First-principles data

Crystal  Symmetry  System  Functional  Remark  Highest Γ-point phonon frequency [cm⁻¹]  expt.
HfNbC2  R-3m  -  SevenNet-0 (machine-learned potential)  without LO-TO splitting  640  -
TiWC  R3m  -  PBEsol  without LO-TO splitting  703  -
In2BPSb2  I-4m2, tetragonal  -  PBEsol  without LO-TO splitting  488  -
Ti2RuAl  Fm-3m, cubic  -  PBEsol  without LO-TO splitting  349  -
Li2CAs2  I4/mmm, tetragonal  -  PBEsol  without LO-TO splitting  1041  -
InBNP  P3m1, trigonal  -  LDA  without LO-TO splitting  946  -
α-Ti  P63/mmc  -0.8% biaxial strain in the (0001) plane  GFN1-xTB (tight binding)  without LO-TO splitting  303  -
half-Heusler MgNiBi  F-43m, cubic  -  PBEsol  without LO-TO splitting  231  -
Zr2NbCN2  P3m1, trigonal  -  PET-OMAD-S (machine-learned potential)  without LO-TO splitting  619  -
palladinite (PdO)  -  at 10 GPa  PBEsol  without LO-TO splitting  645  PdO (P42/mmc) at ambient pressure: highest zone-centre phonon = 651 cm⁻¹ (single crystal, polarized Raman scattering)
CaF2-type CoSi2  -  -0.75% uniaxial strain along [001]  PET-MAD-S 1.6 (machine-learned potential)  without LO-TO splitting  319  -
wurtzite ZnSe  P63mc  at 0.5 GPa  PBEsol  without LO-TO splitting  217  ZnSe (zinc blende, F-43m) at ambient pressure: highest zone-centre phonon = 205 cm⁻¹ (powder, 300 K, Raman scattering)
TiWTaAl  F-43m  -  PBE  without LO-TO splitting  312  -
RbInTe2  I4/mcm, tetragonal  -  PET-OMAD-S (machine-learned potential)  without LO-TO splitting  182  -
Sn2GeSi  P-4m2, tetragonal  -  PBEsol  without LO-TO splitting  328  -
β-HGaO2  -  -  PET-OMAD-S (machine-learned potential)  without LO-TO splitting  2186  -
NaCl-type KI  -  -  PBE  without LO-TO splitting  90  KI (Fm-3m): highest zone-centre phonon = 101 cm⁻¹ (film, far-infrared transmission)
cubic Ag2O  Pn-3m, cubic  at 12 GPa  PBEsol  without LO-TO splitting  670  Ag2O (Pn-3m) at ambient pressure: highest zone-centre phonon = 540 cm⁻¹ (powder, 300 K, far-infrared absorption)
B2 LuZn  Pm-3m  -  PET-OMAD-S (machine-learned potential)  without LO-TO splitting  144  -
HfV3N4  P4/mmm, tetragonal  -  r2SCAN  without LO-TO splitting  658  -
YP  Fm-3m, cubic  -  PBEsol  without LO-TO splitting  256  -
α-Zr  -  at 3 GPa  PBEsol  without LO-TO splitting  175  -
rock-salt BaSe  Fm-3m, cubic  at 1.5 GPa  PBEsol  without LO-TO splitting  115  BaSe (Fm-3m) at ambient pressure: highest zone-centre phonon = 100 cm⁻¹ (infrared reflection TO mode)
Heusler ScNi2Sn  Fm-3m, cubic  -  PBEsol  without LO-TO splitting  248  -